Computed values

1. hexagonal BaGeZn [P$\bar{6}$m2]: SCAN cell volume per atom 27.3 Å³ per atom; vs expt.: BaGeZn (P63/mmc): volume 27.68 Å³/atom (diffraction)
2. tetragonal Au$_2$CdS$_4$Si [I$\bar{4}$2m]: PET-OMat-S (machine-learned potential) cell volume per atom 22.4 Å³ per atom
3. hexagonal MoS$_4$W [P$\bar{6}$m2]: r2SCAN+rVV10 cell volume per atom 18.1 Å³ per atom
4. NbV4Ge [Cmmm]: PET-MAD-S 1.6 (machine-learned potential) cell volume per atom 14.4 Å³ per atom
5. ScNi4Cu [F-43m], at 2 GPa: r2SCAN+rVV10 cell volume per atom 12.0 Å³ per atom
6. tetragonal BeTe$_2$Zn [I$\bar{4}$2d]: PET-MAD-S 1.6+D3(BJ) (machine-learned potential) cell volume per atom 24.9 Å³ per atom
7. NaInSe2 [P-6m2]: r2SCAN-L cell volume per atom 26.2 Å³ per atom; vs expt.: NaInSe2 (R-3m): volume 23.79 Å³/atom (diffraction)
8. monoclinic MgS$_4$W [P2/c], biaxial ε$_∥$ = -1.5%, (100) plane: hybrid DFT (HSE06) cell volume per atom 20.1 Å³ per atom
9. hexagonal N$_6$VW$_5$ [P$\bar{6}$m2]: optB86b-vdW cell volume per atom 10.0 Å³ per atom
10. Ni2PbO4 [Fd-3m]: DFT (r2SCAN) cell volume per atom 11.7 Å³ per atom
11. V4Ni [C2/m], +3% biaxial strain in the (001) plane: r2SCAN+rVV10 cell volume per atom 12.9 Å³ per atom
12. MgZn5Se6 [P3m1]: DFT-PBEsol cell volume per atom 23.0 Å³ per atom
13. MgAg2SiTe4 [I-4]: r2SCAN+rVV10 cell volume per atom 30.7 Å³ per atom
14. tetragonal indium monoxide [I4/mmm]: DFT (r2SCAN) cell volume per atom 18.3 Å³ per atom
15. orthorhombic AgAs$_4$Ba$_2$Li$_3$Sr$_2$ [Imm2]: DFT-PBEsol cell volume per atom 24.8 Å³ per atom
16. monoclinic Al$_2$CuHf$_2$Pd [C2/m]: hybrid DFT (HSE06) cell volume per atom 16.4 Å³ per atom
17. rhombohedral Cu$_2$Pt$_3$ [R$\bar{3}$m], at 16 GPa: r2SCAN+D3(BJ) cell volume per atom 13.0 Å³ per atom
18. Pd8TeS [P-4], -2.4% biaxial strain in the (001) plane: HSE12s cell volume per atom 15.6 Å³ per atom
19. rhombohedral Hg$_3$MgSe$_4$ [R3m]: vdW-DF3-opt1 cell volume per atom 28.6 Å³ per atom
20. orthorhombic BaO$_{10}$Si$_2$Sr$_5$ [Fmm2], biaxial ε$_∥$ = -1.2%, (001) plane: DFT-PBEsol cell volume per atom 14.3 Å³ per atom
21. hexagonal KLuO$_2$ [P6$_3$/mmc]: AM05 cell volume per atom 15.2 Å³ per atom
22. AlB2N3 [Imm2], at 5 GPa: PET-OMAD-S (machine-learned potential) cell volume per atom 7.1 Å³ per atom
23. rhombohedral As$_2$B$_4$PSb [R3m]: HISS+SOC cell volume per atom 13.9 Å³ per atom
24. monoclinic Cs$_2$F$_4$O$_2$Os [C2/m]: r2SCAN+D3(BJ)-ATM cell volume per atom 18.5 Å³ per atom
25. rhombohedral Al$_8$YZr$_3$ [R3m]: DFT (LDA) cell volume per atom 17.6 Å³ per atom
26. monoclinic HgPb$_5$Te$_6$ [C2/m]: DFT (r2SCAN) cell volume per atom 33.8 Å³ per atom
27. trigonal Mg$_3$O$_4$Zn [P3m1], -2% [0001] uniaxial strain: DFT (r2SCAN) cell volume per atom 11.7 Å³ per atom
28. ZnHgO2 [C2/c], -3% biaxial strain in the (001) plane: DFT (r2SCAN) cell volume per atom 13.0 Å³ per atom
29. Mg2Si [Fm-3m], -1.2% uniaxial strain along [001]: r2SCAN+rVV10 cell volume per atom 20.9 Å³ per atom; vs expt.: unstrained Mg2Si (Fm-3m): volume 21.22 Å³/atom (diffraction)
30. cubic Ga$_4$Mn [Im$\bar{3}$m]: DFT (r2SCAN) cell volume per atom 17.3 Å³ per atom
31. tetragonal Al$_2$As$_5$In$_3$ [I$\bar{4}$m2]: PET-OMat-S (machine-learned potential) cell volume per atom 27.0 Å³ per atom
32. rhombohedral La$_2$O$_6$SrZr [R$\bar{3}$]: DFT (r2SCAN) cell volume per atom 16.0 Å³ per atom